We ran vdW-DF-cx on MnVP2 (P-3m1) and found that its theoretical band-gap energy is 0.00 eV. When ordered Cd0.5Hg0.5S (P3m1) (-1.2% biaxial strain in the (10-10) plane) is calculated with HSE06@PBE, the theoretical band-gap energy is 1.15 eV. We ran hybrid DFT (HSE06) on ordered Ti0.5Zr0.5O2 (Cmmm) and found that its theoretical band-gap energy is 3.68 eV. Experimentally, Ti0.5Zr0.5O2 (alloy, Pbcn) has a band gap of 3.65 eV (diffuse reflectance at room temperature). When Sr2HfSnO6 (C2/m) (at 4 GPa) is calculated with DFT-PBE, the theoretical band-gap energy is 4.47 eV.